DFT results

| Formula | Symmetry | System | Method | Remark | Result | measured |
|---|---|---|---|---|---|---|
| Mg2Be4P3N | Cm | - | PBEsol | - | average distance between N and its 4 nearest neighbours 1.844 Å; average distance between P and its 4 nearest neighbours 2.195 Å | - |
| Si2CGe (11-20) surface | P3m1 | 8.5-Å-thick slab | PBE | doubtful: it includes the strain energy of another functional's geometry | surface energy γ 0.20 J/m² | - |
| LaYO3 (11-20) surface | P3m1 | 5.7-Å-thick slab | HSE06@PBE | - | computed Eg^dir 4.021 eV | - |
| monoclinic InGaO3 | C2/m | (100) surface, 12.7 Å film | HSE06@PBE | - | ionization potential (IP) 7.95 eV | - |
| Li12Cl9I2Br | C2/m | - | MACE-MPA-0 (machine-learned potential) | - | G_VRH 14.76 GPa; Hill Young's modulus EH 37.69 GPa; highest zone-center phonon frequency of the computed cell 398.7 cm-1; mixing energy relative to Li4Cl3Br and Li4Cl3I in the R-3m structure 0.227 meV atom⁻¹ | - |
| cubic TaC (001) surface | - | 11.2-Å-thick slab | MS2 | doubtful: it includes the strain energy of another functional's geometry | surface energy γ 1.80 J/m² | TaC (phase not stated): mean surface energy = 1.29 J/m² (1373 K) |
| BiSbTe3 | - | sheet | PBEsol | - | a 4.287 Å; lattice parameter b 7.441 Å; average nearest-neighbor distance ⟨dNN⟩ 3.037 Å; distance between the outermost atomic planes 7.428 Å; average distance between Te and its 3 nearest neighbours 3.057 Å | - |
| Mg3Zn3SSe5 (010) surface | Cm | 12.3-Å-thick slab | PBE | - | electron affinity χ 3.87 eV | - |
| AlN | - | (11-20) film, ~8 Å thick, outermost Al replaced by Sc | vdW-DF-cx | - | ionization potential (IP) 3.49 eV | - |
| PdNi | C2/m | neutral Pd vacancy (next to 10 Ni and 2 Pd), 24-atom cell, Ni-rich | PBEsol | - | ΔEf 1.90 eV | - |
| LiF | Fm-3m | Na substituting for Li, 1 in 16 | revPBE+D3(BJ) | - | computed largest eigenvalue gap in the neighborhood of the Fermi level 8.985 eV; computed E_LUMO − E_HOMO 8.985 eV | undoped LiF (Fm-3m): band gap = 14.2 eV |
| PdAuSn8 | C222 | - | PET-OMAD-S (machine-learned potential) | - | wavenumber of the lowest-lying optical phonon at the Brillouin zone centre (negative if imaginary) 37.60 cm-1 | - |
| zinc-blende ZnSe (110) surface | F-43m | 12.0-Å-thick slab | HSE06@PBE | - | electron affinity χ 3.66 eV | electron affinity = 4.12 eV ((110) face, photoemission ionisation energy minus band gap) |
| CuO (101) surface | P42/mmc | 7.6-Å-thick slab | PBE | - | density of states N(E) averaged over approximately EF ± 0.2 eV 0.672 states/eV per atom | - |
| Ga6P5As | Cm | neutral gallium vacancy (site 3 of 6), 36 atoms per supercell | PBE | doubtful: the moment doesn't fit the electron count, so bands are partly filled on this k-mesh | total spin magnetic moment of the cell 0.532 μB; largest atomic spin magnetic moment 0.056 μB | - |
| MoPI | P63mc | substitutional sulfur impurity at the iodine site, site fraction 1/8 | LDA | - | density of states N(E) averaged over approximately EF ± 0.4 eV 0.295 states/eV per atom | - |